{"compound": "Pb5GaY2", "space_group": "P4/mmm, No. 123", "method": "DFT (r2SCAN)", "formation energy from the elements [eV/atom]": -0.37}
{"compound": "Ga2GeTe", "space_group": "I-42d, No. 122", "system": "gap: HSE06, wavelength: 1550, thickness: 500", "method": "r2SCAN with independent particles and HSE06's gap, at long wavelengths", "zero-frequency IPA refractive index n(0)": 3.53, "independent-particle birefringence Δn in the long-wavelength limit": 0.022}
{"compound": "CoIrSb6", "space_group": "Pccm", "method": "DFT (r2SCAN)", "magnetization M [μB/atom]": 0.00}
{"compound": "MoW5", "space_group": "Cmmm, No. 65", "method": "r2SCAN+rVV10", "formation energy from the elements [eV/atom]": 0.00}
{"compound": "MnGeO4", "space_group": "P2_1/c, No. 14", "method": "DFT (r2SCAN)", "volume per atom [Å^3/atom]": 9.3}
{"compound": "NH4AlGeO4", "space_group": "Pna2_1, No. 33", "method": "DFT (r2SCAN)", "mass density [g cm⁻³]": 2.67, "energy above the convex hull of competing phases [meV/atom]": 1, "crystal binding energy relative to isolated atoms [eV/atom]": 4.52}
{"compound": "PbBi2Si3O12Te", "space_group": "P2_13, No. 198", "system": "temperature: 300", "method": "Boltzmann equation in r2SCAN", "BTE-calculated mean phonon thermal conductivity κ_ph at 300 K using the r²SCAN functional [W/(m·K)]": 1.80, "lowest directional κ_L at 300 K (r2SCAN, phonon BTE) [W/(m·K)]": 1.80, "highest-to-lowest directional ratio of lattice thermal conductivity κ_l at 300 K obtained by solving the BTE with r2SCAN force constants": 1.00, "mode-averaged phonon linewidth normalized by frequency at 300 K with the r2SCAN meta-GGA [%]": 2.8, "relative coherence contribution to the lattice thermal conductivity at 300 K (BTE, r2SCAN) [%]": 25.18}
{"compound": "Ti4GeB4N", "space_group": "R-3m, No. 166", "method": "DFT (PBEsol)", "bulk modulus B_0 [GPa]": 222}
{"compound": "Sr4Dy2NiAl2O11", "space_group": "C2/m", "method": "hybrid DFT (HSE06)", "remark": "4f levels left out", "calculated minimum direct energy gap [eV]": 4.47}
{"compound": "hcp silver(10-10) surface", "space_group": "P6_3/mmc, No. 194", "method": "DFT (r2SCAN)", "electron work function [eV]": 4.38, "expt.": "Ag (Fm-3m): work function = 4.3 eV (approximate)"}
{"compound": "Li2Ti4O9", "space_group": "P21/m", "method": "hybrid DFT (HSE06)", "calculated minimum direct energy gap [eV]": 4.88, "mass density [g cm⁻³]": 3.42, "energy above the convex hull of competing phases [meV/atom]": 26}
{"compound": "ordered Mg0.5Cd0.5Cl2", "space_group": "P2/m, No. 10", "method": "HSE06+D3", "formation energy from the elements [eV/atom]": -1.71}
{"compound": "PdNi2O4", "space_group": "Cmmm, No. 65", "method": "r2SCAN+U", "maximum magnetic moment on an individual atom [Bohr magnetons]": 1.68, "volume magnetization μ_0M [T]": 0.00, "min(E_non-FM) − E_FM [meV per magnetic atom]": -91}
{"compound": "Mn5MgO7F", "space_group": "R3m, No. 160", "method": "r2SCAN+U", "volume per atom [Å^3/atom]": 11.4}
{"compound": "Cd4Nb", "space_group": "I4/mmm, No. 139", "method": "DFT (r2SCAN)", "shear modulus μ [GPa]": 15, "Young's modulus of elasticity [GPa]": 41}
{"compound": "TlSbTeO6", "space_group": "Imma, No. 74", "method": "r2SCAN+rVV10", "magnetization M [μB/atom]": 0.00}
{"compound": "Ge3Te2O12", "space_group": "R-3, No. 148", "method": "DFT (r2SCAN)", "magnetization M [μB/atom]": 0.00}
{"compound": "Cu2Ta4O11", "space_group": "P1", "method": "r2SCAN+U", "magnetization M [μB/atom]": 0.00}
{"compound": "MoFeO3", "space_group": "R3c, No. 161", "method": "r2SCAN+U", "formation energy from the elements [eV/atom]": -1.80}
{"compound": "ordered V3Ge0.5Si0.5", "space_group": "Pm-3, No. 200", "method": "DFT (r2SCAN)", "calculated bandgap [eV]": 0.00}
{"compound": "3R-ScAgO2", "method": "r2SCAN+rVV10", "magnetization M [μB/atom]": 0.00}
{"compound": "CuSrSi", "space_group": "P6_3/mmc, No. 194", "method": "DFT (r2SCAN)", "bulk modulus B_0 [GPa]": 63}
{"compound": "GaAgSi2As4", "space_group": "Pc, No. 7", "system": "temperature: 300, grain: 50", "method": "DFT (r2SCAN)", "r2SCAN Boltzmann-transport lattice thermal conductivity κ_l along the best-conducting direction at 300 K [W/(m·K)]": 8.27, "directionally averaged lattice thermal conductivity κ_l at 300 K for a monoisotopic composition (Peierls–Boltzmann equation, r2SCAN) [W/(m·K)]": 7.86, "four-phonon scattering fraction for heat-carrying modes at 300 K from the Boltzmann transport equation with r2SCAN [%]": 12.4, "phonon MFP at 50% of cumulative κ_L at 300 K from the Boltzmann transport equation with r2SCAN [nm]": 259.2, "lattice contribution to the thermal conductivity along a at 300 K (Boltzmann transport, r2SCAN functional) [W/(m·K)]": 8.22, "κ_lat,b (300 K, BTE, r2SCAN) [W/(m·K)]": 7.54}
{"compound": "WTl6O12", "space_group": "R-3, No. 148", "method": "DFT (r2SCAN)", "formation energy from the elements [eV/atom]": -1.11}
{"compound": "AlGa12InN14", "space_group": "P3, No. 143", "method": "DFT (r2SCAN)", "calculated bandgap [eV]": 2.26}
{"compound": "AlBe4Ir", "space_group": "F-43m, No. 216", "method": "HSE06 with spin-orbit coupling where it matters, over all directions", "electron effective mass [m₀]": 0.20}
{"compound": "AgNiCoO4", "space_group": "P2/c", "method": "DFT (r2SCAN)", "mass density [g cm⁻³]": 5.82, "energy above the convex hull of competing phases [meV/atom]": -13, "crystal binding energy relative to isolated atoms [eV/atom]": 4.34}
{"compound": "ordered MgTe0.75S0.25", "space_group": "P3m1, No. 156", "method": "r2SCAN+rVV10", "static ε_r": 7.4}
{"compound": "In2Zr", "space_group": "I4_1/amd, No. 141", "method": "linear response in r2SCAN", "electron-phonon mass enhancement parameter λ": 0.23}
{"compound": "cubic germanium selenide", "method": "DFT (r2SCAN)", "calculated bandgap [eV]": 0.00, "expt.": "GeSe (Pnma): band gap = 1.0 eV (single crystal, optical absorption)"}
{"compound": "Sc2PbS4(100) surface", "space_group": "Pnma, No. 62", "method": "DFT (r2SCAN)", "VBM depth below vacuum [eV]": 5.51}
{"compound": "Ti9N8", "space_group": "P-31m, No. 162", "method": "DFT (r2SCAN)", "volume per atom [Å^3/atom]": 10.0}